{"formula": "Tl2SeCl4Br2", "sg": "I4/mmm", "xc": "PET-OMat-S (machine-learned potential)", "volume [Å³ per atom]": 30.5}
{"formula": "RuGaCl6", "sg": "R-3", "case": "+1.5% biaxial strain in the (0001) plane", "xc": "r²SCAN", "volume [Å³ per atom]": 21.3}
{"formula": "LuFeSi", "sg": "I4/mmm", "xc": "r²SCAN", "remark": "doubtful: it relaxed to a cell whose proportions differ from the given one's by over 8%", "volume [Å³ per atom]": 17.1}
{"formula": "ordered Pb2ZnSe1.5Te1.5", "sg": "C2/m", "case": "external pressure of 6 GPa", "xc": "SevenNet-0 (machine-learned potential)", "volume [Å³ per atom]": 26.0}
{"formula": "ordered Ga0.2Al0.8As0.4Sb0.6", "sg": "I-4m2", "xc": "r²SCAN", "volume [Å³ per atom]": 26.8}
{"formula": "AlIn6P3As4", "sg": "R3m", "xc": "r²SCAN", "volume [Å³ per atom]": 21.3}
{"formula": "Cu2AgO4", "sg": "Imma", "case": "(010) biaxial strain, ε = -0.5%", "xc": "r²SCAN", "volume [Å³ per atom]": 12.6}
{"formula": "ordered In0.375Ga0.625Sb0.625As0.375", "sg": "Pmm2", "case": "(100) biaxial strain, ε = +1.5%", "xc": "PET-MAD-S 1.6 (machine-learned potential)", "volume [Å³ per atom]": 29.3}
{"formula": "MoW2NbTe8", "sg": "P3m1", "xc": "rVV10", "volume [Å³ per atom]": 27.0}
{"formula": "MgZnO2", "sg": "I-42d", "case": "-0.75% biaxial strain in the (001) plane", "xc": "GGA-PBEsol", "volume [Å³ per atom]": 11.8}
{"formula": "Fe7Nb6", "sg": "R-3m", "case": "external pressure of 8 GPa", "xc": "GGA-PBEsol", "volume [Å³ per atom]": 13.0}
{"formula": "NiLiRb2F6", "sg": "Fm-3m", "case": "magnetic moments reversed on every other (001) plane", "xc": "GGA-PBEsol", "volume [Å³ per atom]": 13.3}
{"formula": "Ag7Zr6F31", "sg": "R-3", "case": "-1% uniaxial strain along [11-20]", "xc": "PET-OMat-S (machine-learned potential)", "volume [Å³ per atom]": 13.0, "experiment": "unstrained Ag7Zr6F31 (R-3): volume 12.61 Å³/atom (diffraction)"}
{"formula": "NiRh4Mo3", "sg": "Cmm2", "xc": "r²SCAN", "volume [Å³ per atom]": 14.1}
{"formula": "Mg2Ca3Ge4", "sg": "C2/m", "xc": "WC", "volume [Å³ per atom]": 23.1}
{"formula": "Nb6Cr", "sg": "C2/m", "case": "+3% biaxial strain in the (010) plane", "xc": "PET-MAD-S 1.6 (machine-learned potential)", "volume [Å³ per atom]": 17.8}
{"formula": "Mg2Ge2Sb3P", "sg": "C2", "xc": "MACE-MPA-0 (machine-learned potential)", "volume [Å³ per atom]": 29.0}
{"formula": "TiGeO4", "sg": "I-4", "xc": "MACE-MPA-0 (machine-learned potential)", "volume [Å³ per atom]": 20.7}
{"formula": "CBrN", "sg": "P4/nmm", "xc": "vdW-DF3-opt1", "volume [Å³ per atom]": 21.3}
{"formula": "Ba2Al2O5", "sg": "P4/mmm", "case": "at 5 GPa", "xc": "GGA-PBEsol", "volume [Å³ per atom]": 12.9}
{"formula": "Ta3Pd2PtIn3", "sg": "P-62m", "xc": "r²SCAN", "volume [Å³ per atom]": 17.7}
{"formula": "Pb6S2SeTe3", "sg": "Pmmm", "case": "(001) biaxial strain, ε = -1.5%", "xc": "PET-OMat-S (machine-learned potential)", "volume [Å³ per atom]": 31.4}
{"formula": "C18H10F2N2Te4", "sg": "P-1", "xc": "rVV10", "volume [Å³ per atom]": 12.5}
{"formula": "BiLa2", "sg": "I4/mmm", "xc": "MACE-MPA-0 (machine-learned potential)", "volume [Å³ per atom]": 34.4}
{"formula": "cubic NaTaO3", "sg": "Pm-3m", "xc": "r²SCAN", "volume [Å³ per atom]": 12.3, "experiment": "volume 12.15 Å³/atom (diffraction)"}
{"formula": "Ag3CoTi4", "sg": "P4/mmm", "xc": "PET-OMat-S (machine-learned potential)", "volume [Å³ per atom]": 16.2}
{"formula": "Zn7Pt3", "sg": "Amm2", "xc": "GGA-PBEsol", "volume [Å³ per atom]": 14.0}
{"formula": "Cu3K2RbP2", "sg": "R-3m", "case": "uniaxially strained by +0.75% along [11-20]", "xc": "PBE0", "volume [Å³ per atom]": 24.4}
{"formula": "calcite-type FeBO3", "xc": "r²SCAN", "volume [Å³ per atom]": 8.9, "experiment": "volume 8.95 Å³/atom (diffraction)"}
{"formula": "CuPtRhTi", "sg": "Pmmm", "case": "external pressure of 6 GPa", "xc": "LDA", "volume [Å³ per atom]": 13.0}
{"formula": "In8N3As4Sb", "sg": "P3m1", "xc": "r²SCAN", "volume [Å³ per atom]": 24.0}
{"formula": "chalcopyrite ZnSnP2", "sg": "I-42d", "case": "+1% biaxial strain in the (110) plane", "xc": "r²SCAN", "volume [Å³ per atom]": 22.9}